First-principles data

* Mg2GeO4 (space group Fd-3m): optB88-vdW mean electron mass 0.30 m_e
* La6UO12 (space group R-3), +0.5% biaxial strain in the (0001) plane: r²SCAN static permittivity 18.0
* Ga₄SSe₃ (space group P6₃mc), pressure: 3 GPa: rev-vdW-DF2 calculated smallest direct gap 0.883 eV
* Sc2Ag (space group I4/mmm), on the lattice of Sc2Zn: GGA-PBEsol calculated band gap 0.00 eV
* Co₂LiSbSe₄ (space group I4̄2m): MACE-MPA-0 (machine-learned potential) lowest optical phonon at the zone centre (negative if imaginary) 46.95 cm⁻¹
* TaNbC2 (space group P3m1), on the lattice of TaNbN2: AM05 density of states within about 0.2 eV of the Fermi level 0.653 states/eV per atom
* AgNb₄ (space group Fmmm): GGA-PBEsol density of states within about 0.2 eV of the Fermi level 0.851 states/eV per atom
* Al₃As₂B₃N₄ (space group P3m1), -0.5% (0001) biaxial strain: r²SCAN+rVV10 lattice constant a 2.935 Å, lattice constant c 17.99 Å, density 3.951 g/cm³, mean distance to the nearest neighbour 1.761 Å, shortest distance from As to its first shell of neighbours 1.941 Å, longest distance from As to its first shell of neighbours 2.021 Å
* Sn2Si2CGe3 (space group Cmm2), +4.5% shear strain between [001] and [010]: vdW-DF-C09 density of states within about 0.2 eV of the Fermi level 0.164 states/eV per atom
* CoIn₈ (space group P6̄2m), -0.75% (0001) biaxial strain: r²SCAN density of states within about 0.2 eV of the Fermi level 0.438 states/eV per atom, mean in-plane stress, positive in tension -0.725 GPa
* NbO₇ScY₂ (space group Cmcm): optPBE-vdW hole mass (harmonic mean over directions) 2.695 m_e
* α-CV₂, pressure: 5 GPa: GGA-PBEsol volume 10.4 Å³/atom; vs expt.: CV2 (Pbcn) at ambient pressure: volume = 10.99 Å³/atom (diffraction)
* Hf5C4O (space group R-3m), -1% uniaxial strain along [11-20]: PET-MAD-S 1.6 (machine-learned potential) volume 12.3 Å³/atom
* CuNi₂Sc₃ (space group P3̄m1): r²SCAN density of states within about 0.4 eV of the Fermi level 0.664 states/eV per atom
* AuFeNi₂ (space group R3̄m), +1.5% (0001) biaxial strain: r²SCAN net moment 1.13 μB/atom
* InPdSr (space group P6̄2m): PET-OMat-S (machine-learned potential) energy of formation -0.65 eV/atom
* Mo₈Ta (space group I4/mmm), +1% (100) biaxial strain: r²SCAN volume 16.1 Å³/atom
* CaIrO3-type aluminum(III) oxide (space group Cmcm), pressure: 1.5 GPa: r²SCAN mean electron mass 0.38 m_e
* Cd2SeTe (space group P3m1): MACE-MPA-0 (machine-learned potential) shear modulus (Hill average) 12.62 GPa, Young's modulus (Hill average) 33.90 GPa, elastic constant C11 54.40 GPa, elastic constant C12 29.98 GPa, elastic constant C13 23.16 GPa, elastic constant C33 62.48 GPa
* InO₃Sb (space group Pnma), +1.2% shear, axes [010] and [001]: GW (G0W0@r²SCAN) calculated band gap 2.86 eV
* AsCrS₂ (space group C2/m): r²SCAN energy of formation -0.51 eV/atom
* Ta3HfO8 (space group I4/mmm): GGA-PBEsol energy of formation -2.66 eV/atom
* SbOCl (space group P4/nmm), on the lattice of SbOBr: HSE06+D3 onset of strong absorption (10 per μm) 4.386 eV, reflectance at 589 nm 15.88 %, refractive index at 589 nm 2.325, extinction coefficient at 589 nm 0.000, refractive index at 193 nm 2.715, extinction coefficient at 193 nm 1.499
* Sc2FeGa4Ge2 (space group I4/mmm): PBEsol+SOC calculated band gap 0.00 eV